At the LDA level, ZnRhMg4 (space group P4/mmm, no. 123) shows a volume of 17.0 Å³ per atom.

According to MACE-MPA-0 (machine-learned potential), NaSnP (space group R3m) has a volume of 25.6 Å³ per atom.

At the HSE06 level, Al2Ga4N4SbP (space group Cm, no. 8) shows a volume of 14.6 Å³ per atom.

According to PBEsol, Fe3Al2Ge (space group P-3m1) has a volume of 11.4 Å³ per atom.

According to PET-OMat-S (machine-learned potential), Cu3Hg2Ti (space group P-3m1, no. 164) has a volume of 15.9 Å³ per atom.

At the r²SCAN level, SnGe3 (space group R3m) (+1% biaxial strain in the (0001) plane) shows a volume of 26.3 Å³ per atom.

According to PBEsol, Sc2Li (space group P21/m) has a volume of 21.7 Å³ per atom.

At the LDA level, ScBrI2 (space group C2/m, no. 12) (at a pressure of 1.5 GPa) shows a volume of 30.5 Å³ per atom.

According to HSE06, Mo4NbZr (space group P-3m1, no. 164) has a volume of 16.6 Å³ per atom.

At the MS0 level, BaSr2CaS4 (space group Cmmm) shows a volume of 28.0 Å³ per atom.

According to PET-OMAD-S+D3(BJ) (machine-learned potential), AlIn3AsSb3 (space group Cm, no. 8) has a volume of 30.4 Å³ per atom.

According to r²SCAN-L, CaPd2Ge2 (space group I4/mmm) has a volume of 19.0 Å³ per atom.

According to r²SCAN+D3(BJ), H2InI2Br3 (space group P1, no. 1) has a volume of 32.1 Å³ per atom.

At the HSE06 level, ZnPd2Ta (space group Fmmm, no. 69) shows a volume of 15.1 Å³ per atom.

According to HSE06, Ru4Ca2Ge2AsP (space group Amm2, no. 38) has a volume of 17.3 Å³ per atom.

According to MACE-MPA-0 (machine-learned potential), Mg3Zn2Se5 (space group C2/m) has a volume of 20.2 Å³ per atom.

According to PET-OMat-S (machine-learned potential), SnTiHf (space group I4mm, no. 107) has a volume of 20.3 Å³ per atom.

At the r²SCAN+D4 level, AlGa2InAs4 (space group Amm2, no. 38) shows a volume of 23.9 Å³ per atom.

According to LDA, SnTaS3Se (space group P3m1) has a volume of 20.6 Å³ per atom.

At the PBEsol level, half-Heusler SnRhTa shows a volume of 19.1 Å³ per atom.

As measured, MgHN (P6/m) has a volume of 11.87 Å³/atom (300 K, diffraction). At the AM05 level, MgHN (space group Ama2, no. 40) shows a volume of 9.6 Å³ per atom.

At the HSE06 level, Mn2IrIn (space group F-43m) (remark: not the ground state) shows a volume of 16.3 Å³ per atom.

At the r²SCAN level, ordered InAs0.75Sb0.25 (space group Pmm2, no. 25) shows a volume of 30.1 Å³ per atom.

According to r²SCAN+D3(BJ), ordered HfS1.5Te0.5 (space group P3m1, no. 156) has a volume of 24.3 Å³ per atom.

Experimentally, Li2GeO3 (Cmc21) has a volume of 10.66 Å³/atom (diffraction). At the PBEsol level, Li2GeO3 (space group Cmc21) shows a volume of 10.6 Å³ per atom.

At the HSE06 level, InGa5As6 (space group P31m) (+3% uniaxial strain along [11-20]) shows a volume of 24.2 Å³ per atom.

At the r²SCAN level, ordered Cd0.75Zn0.25Se (space group R3m, no. 160) (at a pressure of 4 GPa) shows a volume of 25.6 Å³ per atom.

According to rVV10, tetragonal CHN (space group I4mm, no. 107) (at a pressure of 3 GPa) has a volume of 10.4 Å³ per atom.

At the r²SCAN level, ZnBe3SeTe3 (space group Pm, no. 6) (-2% biaxial strain parallel to (100)) shows a volume of 22.0 Å³ per atom.

In the lab, unstrained SiC (R3m) shows a volume of 10.35 Å³/atom (diffraction). According to LDA, 4H-silicon carbide (space group P63mc, no. 186) (-3.6% biaxial strain parallel to (0001)) has a volume of 9.6 Å³ per atom.

When K (Im-3m) is measured, the volume is 72.23 Å³/atom (78 K, diffraction). According to PBEsol, hexagonal close-packed potassium has a volume of 70.9 Å³ per atom.

At the PET-OMat-S (machine-learned potential) level, Al2K2P2S (space group C2/m, no. 12) shows a volume of 25.0 Å³ per atom.